{"compound": "monoclinic NaAuS2O8", "space_group": "P2_1/c", "method": "HSE06", "calculated widest gap in the density of states around EF [eV]": 3.689, "calculated ε(lowest unoccupied) − ε(highest occupied) [eV]": 3.689}
{"compound": "rhombohedral TlSbO3", "space_group": "R-3", "system": "S incorporated on the O sublattice (S_O), 1 in 18", "method": "BLYP", "calculated widest gap in the density of states around EF [eV]": 2.543, "calculated ε(lowest unoccupied) − ε(highest occupied) [eV]": 2.543}
{"compound": "B20 RuSi", "system": "Tc incorporated on the Ru sublattice (Tc_Ru), 1 in 16", "experimental value": "undoped RuSi (P213): band gap = 0.26 eV (electrical transport)", "method": "HSE06", "calculated widest gap in the density of states around EF [eV]": 0.645, "calculated ε(lowest unoccupied) − ε(highest occupied) [eV]": 0.000}
{"compound": "monoclinic Zn8CdSe9", "space_group": "Cm", "system": "close pair", "method": "SCAN+rVV10", "calculated widest gap in the density of states around EF [eV]": 1.452, "calculated ε(lowest unoccupied) − ε(highest occupied) [eV]": 1.452}
{"compound": "MgCd2SSe2", "space_group": "Cm", "system": "Br substituting for Se (site 4 of 4), 1 in 12", "method": "r²SCAN+D4", "calculated widest gap in the density of states around EF [eV]": 1.621, "calculated ε(lowest unoccupied) − ε(highest occupied) [eV]": 0.000}
{"compound": "quartz-type GeO2", "system": "Pd incorporated on the Ge sublattice (Pd_Ge), 1 in 9", "experimental value": "undoped GeO2 (hexagonal, quartz type, P3121): band gap = 6.6 eV", "method": "HSE06", "calculated widest gap in the density of states around EF [eV]": 2.312, "calculated ε(lowest unoccupied) − ε(highest occupied) [eV]": 2.312, "total spin moment per cell [μ_B]": 2, "max. atomic spin moment ms [μ_B]": 0.785}
{"compound": "ZrSnSe4", "space_group": "P21/m", "system": "Ga substituting for Sn, 1 in 6", "method": "r2SCAN", "calculated widest gap in the density of states around EF [eV]": 0.683, "calculated ε(lowest unoccupied) − ε(highest occupied) [eV]": 0.000}
{"compound": "monoclinic ordered Ga0.2Al0.8P0.2As0.8", "space_group": "Cm", "system": "Te incorporated on the As sublattice (Te_As) (site 4 of 4), 1 in 16", "method": "MS-PBEl", "calculated widest gap in the density of states around EF [eV]": 1.572, "calculated ε(lowest unoccupied) − ε(highest occupied) [eV]": 0.000}